First-principles data

vdW-DF3-opt2 gives AsNb (space group I4₁md) (biaxially strained by -1% in the (110) plane) a lowest q = 0 optical phonon frequency ν_opt (minus sign if imaginary) of 149.1 cm^-1.
r2SCAN meta-GGA predicts that As₂Nb₃P₂Ta (space group Cm) has a largest normal-mode wavenumber at the simulation cell's Brillouin-zone center of 384.1 cm^-1 and a mixing enthalpy with respect to Cm Nb₂AsP and Cm Ta₂AsP of -0.417 meV per atom.
r2SCAN meta-GGA gives HfTa₄ (space group C2/m) a mean atomic volume of 19 Å³/atom.
DFT-LDA predicts that InS (space group Fm-3m) has an average DOS within approximately ±0.2 eV of the Fermi level of 0.492 states/eV per atom and an average band velocity magnitude at EF of 7.873 10⁵ m/s.
Experimentally, MgO3Si (Pbca) at ambient pressure has a volume of 10.40 Å³/atom (diffraction). DFT (PBEsol) gives HP-clinoenstatite MgO₃Si (under 2 GPa pressure) a mean atomic volume of 10 Å³/atom.
SevenNet-l3i5 (machine-learned potential) predicts that zinc-blende CdSe (space group F-43m) (+1.5% uniaxial strain along [110]) has a lowest q = 0 optical phonon frequency ν_opt (minus sign if imaginary) of 159.2 cm^-1.
HSE06 hybrid DFT predicts that PdCo2InSb (space group P3m1) (remark: without LO-TO splitting) has a maximum zone-center phonon frequency (no LO-TO splitting) of 296 cm^-1.
PET-OMAD-S (machine-learned potential) gives Cd₃Hg₃SSe₂Te₃ (space group Cm) a VRH shear modulus G of 13.10 GPa, an E_VRH of 35.86 GPa, a largest normal-mode wavenumber at the simulation cell's Brillouin-zone center of 234.0 cm^-1, a mixing enthalpy with respect to Cm Cd₃Hg₃Se₂Te₄ and Cm Cd₃Hg₃Se₂S₄ of 9.695 meV per atom, a VRH Poisson's ratio of 0.369 and a polycrystalline longitudinal elastic wave velocity vl of 3.042 km s⁻¹.
r2SCAN meta-GGA predicts that NaMg4PAs2 (space group P4/mmm) has a mean atomic volume of 24 Å³/atom.
r²SCAN+rVV10 gives Hf₂S₆Se₂SnZr (space group Cm) (remark: doubtful: the gap is so narrow that the bands may be crossed or inverted) a computed electronic band gap of 0.1 eV.
WC gives MgS₂Zn (space group I-42d) a computed Eg^dir of 2.806 eV.
HSE06 hybrid DFT predicts that Hf₄N (space group Cmmm) (remark: doubtful: it includes the strain energy of another functional's geometry) has a formation energy from the elements of -0.8 eV atom⁻¹.
HSE06 hybrid DFT gives Pb₃S₄Sn (space group Amm2) (biaxially strained by +1.6% in the (001) plane) a computed electronic band gap of 1.5 eV.
HSE06 hybrid DFT predicts that CoMo₄P (space group I422) (in the Ta₄CoP lattice) has an average DOS within approximately ±0.2 eV of the Fermi level of 0.670 states/eV per atom.
HSE06 hybrid DFT gives GaLu₂N₅Y₂ (space group R-3m) (remark: without LO-TO splitting) a maximum zone-center phonon frequency (no LO-TO splitting) of 616 cm^-1.
HSE06 hybrid DFT predicts that HfCuSi2 (space group P4/nmm) (+2.4% biaxial strain in the (001) plane, other dimensions held) has a lowest q = 0 optical phonon frequency ν_opt (minus sign if imaginary) of 100.6 cm^-1.